Computed values

When CoSbS (pararammelsbergite type, Pbca) is measured, the band gap is 0.5 eV (thermal gap, from data above 600 K, resistivity vs temperature). Calculations on CoSbS in P213 with MS2 yield a computed band gap of 0.92 eV. With PBE0@PBE, we obtain for the (001) face of InNbO4 in P2/c (7.8 Å slab) a computed band gap of 5.03 eV. Calculations on Ga3AlP2As2 in Pm with PBE0@PBE yield a computed band gap of 2.34 eV. With DFT (LDA), we obtain for the (010) face of Tl2BiSbSe4 in C2/m (6.3 Å slab) a computed band gap of 0.00 eV. Experimentally, ZnTe (F-43m) has a band gap of 2.26 eV (cubic, 300 K). Calculations on ZnTe with DFT-PBEsol yield a computed band gap of 1.03 eV. Calculations on NbWS4 in Cm with r2SCAN+rVV10+SOC yield a computed band gap of 0.00 eV. Calculations on AlB3As4 in P-43m with hybrid DFT (HSE06) yield a computed band gap of 1.57 eV. With GLLB-SC, we obtain for a sheet of In2ClBr in Amm2 (number of layers: 2) a computed band gap of 2.36 eV. Calculations on a sheet of HfZrS4 in C2/m (number of layers: 4) with HSE06@PBE yield a computed band gap of 1.89 eV. With hybrid DFT (HSE06), we obtain for a sheet of ZrTiS6 a computed band gap of 1.51 eV. Calculations on Ga4Al3InN8 in R-3m with PBE0@PBE yield a computed band gap of 3.04 eV. Calculations on In3GaAl2N6 in Cm with DFT (LDA) yield a computed band gap of 0.93 eV. Measurements on SiC (F-43m) find a band gap of 2.39 eV (cubic, 300 K). Calculations on 3C-SiC with DFT (r2SCAN) yield a computed band gap of 1.75 eV. In experiments on bulk CdCl2 (R-3m), the band gap is 6.4 eV (single crystal, near-normal-incidence reflectance). Calculations on a sheet of CdCl2 in R-3m (2 layers) with DFT (LDA) yield a computed band gap of 3.50 eV. Calculations on WHfMo2Se8 in Pmm2 with GFN1-xTB (tight binding) (remark: doubtful: it relaxed to a cell whose proportions differ from the given one's by over 8%) yield a computed band gap of 0.00 eV. With BLYP, we obtain for the (11-20) face of Ti2NO in R-3m (9.0 Å slab) a computed band gap of 0.00 eV. Calculations on the (11-20) surface of InAlAsSb in R3m (6.5 Å film) with HSEsol yield a computed band gap of 0.72 eV. Calculations on a (100) film of HfTiSi2 (about 7 Å thick (on the ordered crystal's own axes)) with DFT (LDA) yield a computed band gap of 0.00 eV. With HSE06@PBE, we obtain for PbSnSTe in R3m a computed band gap of 0.50 eV. As measured, LiO (P63/mmc) has an optical gap of 3.0 eV (powder, 295 K, UV/Vis diffuse reflectance). Calculations on Föppl-structure LiO with PW91 yield a computed band gap of 1.98 eV. Experimentally, Si0.5Ge0.5 (alloy, amorphous) has an optical gap of 1.43 eV (film, hydrogenated a-Si,Ge:H, about 50 at.% Ge, magnetron sputtered, Tauc plot). Calculations on the (110) face of zincblende SiGe in F-43m (13.8 Å film with H-terminated surfaces) with DFT-PBEsol yield a computed band gap of 0.82 eV. Calculations on Zn6SeTe5 in C2 with PW91 yield a computed band gap of 1.24 eV. Calculations on HfZr2TiO8 in Pm with DFT-PBEsol yield a computed band gap of 3.38 eV. In the lab, Cs2SnBr2I4 (alloy, Fm-3m) shows a band gap of 1.4 eV (film, from diffuse reflectance spectra). Calculations on the (110) face of Cs2SnBr2I4 in Imm2 (13.7 Å slab) with HSE06@PBE yield a computed band gap of 1.49 eV.